Compound  Space group  System  lab value  Method  Remark  Result
BaLiTeF  P4/nmm  -  -  PBE+D3(BJ)  -  cell volume per atom 24.2 Å3/atom
ZnCd3Te4  P-43m  -  -  DFT-LDA  -  cell volume per atom 31.6 Å3/atom
AlBN2  -  two-dimensional crystal  -  PBE+D3  -  EA 1.97 eV
Nd2NiO4  I4/mmm  -1% biaxial strain in the (110) plane  unstrained Nd2NiO4 (I4/mmm): volume 12.96 Å³/atom (diffraction)  rigid-ion Morse (force field)  -  cell volume per atom 13.8 Å3/atom
ordered Al0.5In0.5GaO3  P-3m1  -  -  GGA-PBEsol  -  E_form -2.08 eV/atom
Sc6AlInN8  P2/m  +1% uniaxial strain along [010]  -  PET-OMAD-S (machine-learned potential)  -  cell volume per atom 11.0 Å3/atom
gamma-TiAl  P4/mmm  -  -  r2SCAN meta-GGA  without LO-TO splitting  highest phonon wavenumber at q = 0 (without LO–TO splitting) 316 cm⁻¹
cubic perovskite KMgH3  -  +1.5% equibiaxial strain in (001)  -  PBE+D3  -  calculated band gap 2.33 eV
Ga2CO  P3m1  -  -  GGA-PBE  -  a 3.336 Å; unit cell dimension c 5.310 Å; density 5.432 g cm⁻³; average nearest-neighbour interatomic distance 1.990 Å
SnGe2Si3N8  Pm  -  -  GGA-PBE  without LO-TO splitting  highest phonon wavenumber at q = 0 (without LO–TO splitting) 995 cm⁻¹
HfSe2  P63/mmc  -  -  rVV10  -  lowest zone-center optical phonon frequency (negative if imaginary) 16.94 cm⁻¹
ordered AlAs0.5Sb0.5  R3m  -1% equibiaxial strain in (11-20)  -  TPSS  -  calculated direct gap Eg,dir 0.603 eV
K2PbO2  Immm  -  -  MACE-MPA-0 (machine-learned potential)  -  E_form -1.14 eV/atom
Dy2Ti3Ni9As7  P-6  -  -  GGA-PBE  -  a 9.582 Å; unit cell dimension c 3.811 Å
Lu8CoIn3  P63mc  -  -  GGA-PBE  -  calculated k-mesh bandgap (can be wider than the actual bandgap, values under 0.1 eV given as 0) 0.00 eV
Ti2CrN3  Immm  -  -  GGA-PBE  doubtful: it includes the strain energy of another functional's geometry  energy relative to the ordered C2/m structure -19.37 meV/atom